Simulation summary

## tetragonal Ge2Si [I4/mmm, No. 139]
r2SCAN meta-GGA results
mean density of states in a window of roughly ±0.2 eV centred on EF: 0.391 states/eV per atom
Fermi-surface average of vF: 11.67 10⁵ m/s
relative energy vs. the C2/m polymorph: 615.2 meV atom⁻¹

## tetragonal Mn3CuAs2 [P4mm, No. 99], +1.2% uniaxial strain along [110]
DFT (PBEsol) results
net magnetization: 1.11 Bohr magnetons per atom

## β-indium(II) selenide
DFT-LDA results
elastic stiffness constant C33: 36.68 GPa
elastic stiffness constant C44: 8.00 GPa
Poisson's ratio (Voigt–Reuss–Hill average): 0.284

## trigonal SnGe2Si5 [P3m1, No. 156], +1.6% biaxial strain in the (0001) plane
rev-vdW-DF2 results
V/N: 23.4 Å3/atom

## cubic TiMoCr2 [Fm-3m, No. 225]
r2SCAN meta-GGA results
mean density of states in a window of roughly ±0.2 eV centred on EF: 1.022 states/eV per atom
Fermi-surface average of vF: 4.150 10⁵ m/s

## monoclinic Fe2Ge2O7 [C2/m, No. 12]
PBE+U results
calculated gap between occupied and unoccupied bands at the sampled k-points (may overestimate the band gap, reported as 0 below 0.1 eV): 2.67 eV

## rhombohedral NiAg [R-3m, No. 166], +1% biaxial strain in the (11-20) plane
DFT (PBEsol) results
remark: doubtful: it includes the strain energy of another functional's geometry
elastic strain energy: 10.20 meV atom⁻¹

## tetragonal K2TaNbO6 [P4/mmm, No. 123]
r2SCAN meta-GGA results
remark: doubtful: it includes the strain energy of another functional's geometry
enthalpy of formation: -2.82 eV per atom

## Ta2Nb3MoC6 [P3m1]
DFT (PBEsol) results
bulk modulus B: 334 GPa

## B2 LaMg [Pm-3m, No. 221]
PET-MAD-S 1.6 (machine-learned potential) results
V/N: 31.6 Å3/atom
experiment: volume = 31.29 Å³/atom (diffraction)

## cubic CoNi3Al4 [Im-3m, No. 229], +1% biaxial strain in the (001) plane
DFT (PBEsol) results
mass density: 6.077 g/cm³
mean NN distance: 2.478 Å
minimum first-shell distance around Ni: 2.478 Å
longest Ni bond length in the first coordination shell: 2.478 Å
strain perpendicular to the (001) plane: -1.300 %

## rhombohedral Eu2TeSe [R-3m, No. 166]
SevenNet-0 (machine-learned potential) results
bulk modulus B: 35 GPa

## Sn2Ge2SeTe3, sheet, +1.6% biaxial strain in its plane
HSE03 results
remark: doubtful
ionisation energy: 4.28 eV

## MnInGaO4 [R3m], on the lattice of CuInGaO4
r2SCAN meta-GGA results
remark: doubtful
mean density of states in a window of roughly ±0.2 eV centred on EF: 0.062 states/eV per atom
spin polarization near EF: 76.54 %

## MgTaNbO6 [P-421m]
DFT (PBEsol) results
calculated Eg: 2.45 eV

## cubic EuBaHfTiO6 [F-43m, No. 216], -3% biaxial strain in the (001) plane
DFT (PBE) results
calculated Eg: 0.00 eV

## orthorhombic In2SeS [Pnma, No. 62]
PET-OMat-S+D3(BJ) (machine-learned potential) results
V/N: 28.0 Å3/atom

## GaAlBN3 [P3m1]
r2SCAN+rVV10 results
enthalpy of formation: -0.92 eV per atom

## Ga2AlAs2Sb [P3m1], +1.5% uniaxial strain along [11-20]
r2SCAN meta-GGA results
average Poisson strain: -0.337 %

## tetragonal zirconium(IV) selenide [P42/nmc, No. 137]
rVV10 results
V/N: 24.9 Å3/atom

## cubic Ca3GeS [Pm-3m, No. 221]
AM05 results
V/N: 28.0 Å3/atom

## rhombohedral GaInN2 [R-3m, No. 166]
SCAN results
remark: doubtful: it includes the strain energy of another functional's geometry
enthalpy of formation: 0.04 eV per atom

## tetragonal RuFeAl2 [P4/mmm, No. 123], at 6 GPa
r2SCAN meta-GGA results
mean density of states in a window of roughly ±0.2 eV centred on EF: 0.754 states/eV per atom
Fermi-surface average of vF: 3.732 10⁵ m/s
spin polarization near EF: -51.61 %
maximum local spin moment: 1.895 μB

## orthorhombic molybdenum(IV) telluride [Pnnm, No. 58]
WC results
remark: doubtful: it includes the strain energy of another functional's geometry
enthalpy of formation: -0.17 eV per atom
experiment: MoTe2 (P21/m): formation enthalpy = -84 kJ/mol, or -0.2902 eV/atom (powder, 298.15 K, quoted from O'Hare and Hope)

## cubic LiMnF3 [P213, No. 198]
revPBE results
remark: not the ground state
maximum local spin moment: 4.654 μB

## monoclinic Si5GeN8 [Pm, No. 6], +1.5% uniaxial strain along [100], other dimensions held
DFT (PBEsol) results
remark: doubtful
me*: 0.45 mₑ

## rhombohedral ScIn2GaO6 [R3, No. 146], +3% biaxial strain in the (0001) plane, other dimensions held
DFT (PBE) results
mean NN distance: 2.092 Å
minimum first-shell distance around O: 2.029 Å
longest O bond length in the first coordination shell: 2.321 Å

## ZrSnS2Se2, sheet, +0.5% biaxial strain in its plane
r2SCAN meta-GGA results
elastic strain energy: 0.517 meV atom⁻¹
avg. in-plane σ2D (tension > 0): 0.407 N/m

## rhombohedral Ta3Ni4 [R-3, No. 148]
EAM (force field) results
shear modulus (VRH average): 71.43 GPa
Young's modulus E in the Hill approximation: 191.2 GPa
elastic stiffness constant C11: 289.9 GPa
elastic stiffness constant C12: 156.0 GPa
elastic stiffness constant C13: 140.4 GPa
elastic stiffness constant C33: 322.8 GPa

## ZrSn3S8, sheet
r2SCAN meta-GGA results
length of lattice vector a: 3.670 Å
b-axis length: 12.79 Å
mean NN distance: 2.567 Å
separation of the outermost nuclei along the surface normal: 2.978 Å

## rhombohedral TiTa2NbN4 [R3m, No. 160]
r2SCAN meta-GGA results
mean density of states in a window of roughly ±0.2 eV centred on EF: 0.418 states/eV per atom

## RbVF3 [Pm-3m]
r2SCAN meta-GGA results
calculated Eg: 2.68 eV